Calculated properties

orthorhombic NiTa₂Si₂ in Immm / DFT-r2SCAN / computed VBM–CBM gap 0.00 eV
cubic Y₃Se₄ in I4̄3d / DFT-PBE / crystal density 5.88 g/cm^3 / energy relative to competing phases 78 meV/atom / cohesive energy per atom 5.09 eV/atom / Fermi-level density of states 0.74 per eV per atom
tetragonal BiSrBa in I4/mmm, element: F / DFT-r2SCAN / avg. E_bind of interstitial F 5.94 eV/atom / volumetric swelling on fluorine uptake 4.7 % / inserted F per f.u. 1 / energy above the convex hull of competing phases when fully loaded with fluorine 70 meV/atom / average binding energy of inserted F 5.94 eV
rhombohedral Bi₂AuI in R3̄m / DFT-r2SCAN / volume per atom 32.7 A^3/atom
tetragonal WTiO₄ in I4₁md, transition: Curie / r2SCAN+U fit to orders, mean field / TC^MFA (total-energy mapping) 228 K
NiFeO2 in C2/m / r2SCAN+U+rVV10 / maximum local magnetic moment 3.37 μ_B / magnetic polarization J 0.00 T / energy gain of the FM state over the most stable alternative spin configuration -92 meV per magnetic atom
orthorhombic SrSnO3 in Pnma, gap: G0W0, wavelength: 589, thickness: 500 / r2SCAN+rVV10 / computed Kane energy at the minimum direct band gap 0.00 eV
orthorhombic stannous chlorofluoride (SnClF) in Pnma / r2SCAN+rVV10 / crystal density 4.63 g/cm^3 / energy relative to competing phases 18 meV/atom / cohesive energy per atom 3.73 eV/atom
monoclinic sodium aluminium hydride (NaAlH₄) in C2 / DFT-PBE / computed VBM–CBM gap 4.87 eV
FeF3 in Cmcm / DFT-r2SCAN / net magnetic moment μ 0.00 μ_B/atom
monoclinic PbSbO₂I in C2/m / DFT-HSE06 / computed VBM–CBM gap 2.35 eV; vs measured: PbSbO2I (alloy, I4/mmm): band gap = 2.48 eV (UV/Vis diffuse reflectance)
orthorhombic Pd₃Rb₂S₄ in Fmmm / DFT-PBE / volume per atom 26.1 A^3/atom
monoclinic AcPTe in P2₁/m / DFT-HSE06 / net magnetic moment μ 0.00 μ_B/atom
tetragonal RuBaCsO₄ in P4/nmm / DFT-r2SCAN / net magnetic moment μ 0.00 μ_B/atom
orthorhombic europium(II) orthosilicate (Eu₂SiO₄) in Ama2 / r2SCAN+U, with Eu²⁺ and U = 5 eV / lowest empty 4f level in r2SCAN+U 12.5 eV / highest filled 4f level in r2SCAN+U 2.3 eV
monoclinic Sc₃Y₂O₇ in C2/m / DFT-PBE / net magnetic moment μ 0.00 μ_B/atom
monoclinic Ni₂MnMgSi₂ in P2₁/m / DFT-r2SCAN / crystal density 5.31 g/cm^3 / energy relative to competing phases 24 meV/atom / cohesive energy per atom 4.39 eV/atom / Fermi-level density of states 0.32 per eV per atom
Sn3(PO4)Br3 in R3 / r2SCAN+rVV10 / enthalpy of formation -1.52 eV/atom
triclinic iodine(V) oxide (I₄O₁₀) in P1̄ / r2SCAN+rVV10 / crystal density 4.79 g/cm^3 / energy relative to competing phases 77 meV/atom / cohesive energy per atom 2.66 eV/atom; vs measured: I4O10 (P21/c): density = 4.98 g/cm³ (298 K)
monoclinic BiLa₂H₃ in C2/m / DFT-HSE06 / computed VBM–CBM gap 0.89 eV
monoclinic strontium metaphosphate (SrP₂O₆) in Cc / DFT-r2SCAN / net magnetic moment μ 0.00 μ_B/atom
hexagonal Co₅Zr in P6/mmm / DFT-r2SCAN / volume per atom 12.9 A^3/atom
Na2Mg3C9Cl8 in P-3m1 / r2SCAN+rVV10 / bulk modulus K 57 GPa
Mn5P2Te2 in P-3m1 / DFT-HSE06 / maximum local magnetic moment 4.50 μ_B / magnetic polarization J 0.00 T